Calculated properties

compound  space group  case  theory  remark  highest zone-center phonon frequency [cm-1]  observed
InGaS2  -  two-dimensional crystal, in the InGaSe2 lattice  PET-OMAD-S+D3(BJ) (machine-learned potential)  without LO-TO splitting  300  -
alpha-germanium telluride  R3m  under 6 GPa  MACE-MPA-0 (machine-learned potential)  doubtful; without LO-TO splitting  78  GeTe (rhombohedral, R3m) at ambient pressure: highest zone-centre phonon 140 cm⁻¹ (A1 mode, Raman)
monoclinic Ni2GeSi  Cm  -  PET-OMat-S (machine-learned potential)  without LO-TO splitting  374  -
ZrSiC2  P3m1  +1.6% biaxial strain in the (0001) plane  PBEsol  without LO-TO splitting  814  -
trigonal ZnSiN2 (zinc silicon nitride)  P3m1  under 6 GPa  LDA  without LO-TO splitting  1045  -
cubic ZnS (zinc sulfide)  F-43m  in the ZnSe lattice  PBE+D3(BJ)  without LO-TO splitting  207  unstrained ZnS (F-43m): highest zone-centre phonon 277 cm⁻¹ (Raman scattering at room temperature)
rhombohedral InGaNAs  R3m  -  vdW-DF  without LO-TO splitting  445  -
rhombohedral Fe3Al3Te4O4  R3m  -  PET-OMat-S (machine-learned potential)  without LO-TO splitting  762  -